crystal & space group & system & functional & volume per atom [Å3/atom] & experiment \\
\hline
WO$_2$Cl$_2$ (tungstyl chloride) & #26 & - & rev-vdW-DF2 & 23.7 & - \\
TiVWGe6 & P2 & +1.2% uniaxial strain along [010] & DFT-PBE & 15.5 & - \\
CdTeO$_4$ (cadmium tellurate) & #216 & pressure: 1.5 GPa & SevenNet-l3i5 (machine-learned potential) & 31.9 & - \\
YSc3InN5 & Imm2 & at 15 GPa & DFT-PBE & 11.7 & - \\
LiTi$_8$O$_{13}$ & #148 & pressure: 2 GPa & CHGNet 0.3.0 (machine-learned potential) & 10.9 & - \\
Sr$_2$HfTaO$_6$ & #123 & - & DFT-PBE & 13.8 & - \\
LuBiTi$_2$O$_6$ & #123 & pressure: 6 GPa & DFT (LDA) & 11.1 & - \\
LuBa$_2$Cu$_3$O$_6$ & #123 & under biaxial strain of -2% in the (110) plane & DFT (r2SCAN) & 14.1 & unstrained LuBa2Cu3O6 (P4/mmm): volume 14.55 Å³/atom (diffraction) \\